* α-IrV, ε_[100] = -1.5%, uniaxial: hybrid DFT (HSE06) volume 13.3 Å^3/atom; vs measured: unstrained IrV (Cmmm): volume 13.67 Å³/atom (diffraction)
* Pt₃PdHf₄Ge₄ in P4̄3m: hybrid DFT (HSE06) crystal density 12.25 g cm⁻³, average nearest-neighbour interatomic distance 2.648 angstrom, cell length a 6.126 angstrom, mean distance between the hafnium site and the 4 closest atoms 2.652 angstrom
* VSe in P6₃/mmc: r2SCAN+SOC (remark: not the ground state) electronic DOS in a window of about ±0.2 eV centered on the Fermi energy 0.103 states/eV per atom, maximum spin magnetic moment on a single atom 2.654 μ_B, largest magnitude of the atomic orbital moment μ_L 0.019 μ_B
* Al₃WTi₂ in Cmmm: PET-OMAD-S (machine-learned potential) (remark: without LO-TO splitting) highest phonon wavenumber at q = 0 (without LO–TO splitting) 335 cm⁻¹